crystal; space group; method; result; measured
Pr2BeMnO6; R-3; r2SCAN; formation energy per atom -2.99 eV/atom; -
Sr2YBiO6; Fm-3m; PBE; "mass per unit volume 6.01 g/cc; E_coh 5.20 eV/atom"; -
LiPtCrO4; Imma; r2SCAN; "largest local moment 2.41 μ_B; magnetization 0.00 T; energetic preference for ferromagnetism over the lowest-lying alternative ordering -20 meV per magnetic atom"; -
PbTeS11; P1; PBE; "mass per unit volume 2.46 g/cc; energy above the convex hull of competing phases 66 meV per atom; E_coh 3.02 eV/atom"; -
K2HgSnTe4; I-42m; HSE06; calculated direct band gap 1.46 eV; -
Be2PtS3; P42/mmc; HSEsol; calculated bandgap 2.52 eV; -
bismuth cuprate; I4cm; r2SCAN; "mass per unit volume 8.34 g/cc; energy above the convex hull of competing phases 88 meV per atom; E_coh 3.91 eV/atom"; Bi2CuO4 (kusachiite, P4/ncc): density = 8.5 g/cm³
Cu3Au-type MgPt3; -; PBE; mean atomic volume 15.5 Å³/atom; MgPt3 (P4/mmm): volume = 14.00 Å³/atom (diffraction)